We ran DFT-r2SCAN on fluorite-type CoSi2 (Fm-3m) and found that its cell volume per atom is 12.5 Å3/atom. In experiments on it, the volume is 12.87 Å³/atom (diffraction).

When Ga4TeSe3 (Cm) is calculated with r²SCAN+D3(BJ), the cell volume per atom is 26.0 Å3/atom.

We ran DFT-PBEsol on GaAlNP (P3m1) and found that its cell volume per atom is 15.4 Å3/atom.

We ran MACE-MPA-0 (machine-learned potential) on Si2GeN4 (Imma) and found that its cell volume per atom is 9.0 Å3/atom.

We ran DFT-r2SCAN on SnSiGe2 (P-4m2) and found that its cell volume per atom is 24.8 Å3/atom.

We ran DFT-PBEsol on TaNbTe8 (P422) and found that its cell volume per atom is 28.8 Å3/atom.

When Pb6Sn2Se3Te5 (Amm2) is calculated with GFN1-xTB (tight binding), the cell volume per atom is 27.3 Å3/atom.

We ran PBE+D3(BJ) on MoSeTe (Pm) and found that its cell volume per atom is 22.5 Å3/atom.

When δ-Al3Ni2 is calculated with PET-OMat-S (machine-learned potential), the cell volume per atom is 13.8 Å3/atom.

When Sn2GeSi11C2 (Cm) is calculated with DFT-PBE, the cell volume per atom is 19.6 Å3/atom.

When VRuCoNiSi8 (Cm) is calculated with DFT-PBE, the cell volume per atom is 14.1 Å3/atom.

When Ge4Sn (Imm2) is calculated with DFT-r2SCAN, the cell volume per atom is 25.1 Å3/atom.

When R-Nb2O5 (C2/m) is calculated with DFT-r2SCAN, the cell volume per atom is 14.0 Å3/atom. Experimentally, Nb2O5 (C2/m) has a volume of 14.64 Å³/atom (diffraction).

We ran DFT-PBEsol on fcc CoH and found that its cell volume per atom is 6.1 Å3/atom.

We ran AM05 on Ba2ZrSnO6 (Fm-3m) and found that its cell volume per atom is 14.4 Å3/atom.

When hexagonal close-packed Ge is calculated with DFT (LDA), the cell volume per atom is 18.2 Å3/atom. Experimentally, Ge (Fd-3m) has a volume of 22.63 Å³/atom (diffraction).